First-principles data

[HSE06 hybrid DFT] SrO (Pm-3m): volume per atom = 15.0 Å3/atom [experiment: SrO (Fm-3m): volume = 17.18 Å³/atom (diffraction)]
[r2SCAN meta-GGA] CsRbK2Ca4Bi4 (I4mm): volume per atom = 42.8 Å3/atom
[HSE06 hybrid DFT] NbCoNi (Cmcm): volume per atom = 12.6 Å3/atom
[r2SCAN+D3(BJ)] C₂H₆Hg (P2₁/c): volume per atom = 10.5 Å3/atom
[GGA-PBEsol] Y3ScGa2Se6 (Cm), +0.8% biaxial strain in the (100) plane: volume per atom = 23.4 Å3/atom
[GGA-PBEsol] Rb2TeO4 (I4/mmm): volume per atom = 16.1 Å3/atom
[GGA-PBEsol] InGaO₃ (P6₁), -3% [0001] uniaxial strain: volume per atom = 15.7 Å3/atom [experiment: unstrained InGaO3 (P63/mmc): volume = 11.42 Å³/atom (diffraction)]
[HSE06 hybrid DFT] WCo₃Si₅ (I4̄m2), -0.8% (001) biaxial strain: volume per atom = 12.9 Å3/atom
[MACE-MPA-0 (machine-learned potential)] CoCuO₄ (I4₁md), external pressure of 4 GPa: volume per atom = 9.3 Å3/atom
[r2SCAN+D3(BJ)] KOsOBr₄ (C2/m): volume per atom = 25.2 Å3/atom
[optPBE-vdW] RuRh2Al3 (P4/mmm): volume per atom = 13.6 Å3/atom
[GGA-PBEsol] CuHg₂InSe₄ (Cm): volume per atom = 26.4 Å3/atom
[GGA-PBEsol] Au₃PS₄ (P4̄3m): volume per atom = 20.5 Å3/atom
[r2SCAN meta-GGA] Pt₃Ni₄Cu (I4/mmm), external pressure of 15 GPa (remark: doubtful): volume per atom = 11.9 Å3/atom
[PET-MAD-S 1.6 (machine-learned potential)] MoB (molybdenum monoboride) (I4₁/amd): volume per atom = 10.3 Å3/atom [experiment: volume = 10.23 Å³/atom (diffraction)]
[MACE-MPA-0 (machine-learned potential)] In₂BiSb (P2₁/m), +1.5% (100) biaxial strain: volume per atom = 31.7 Å3/atom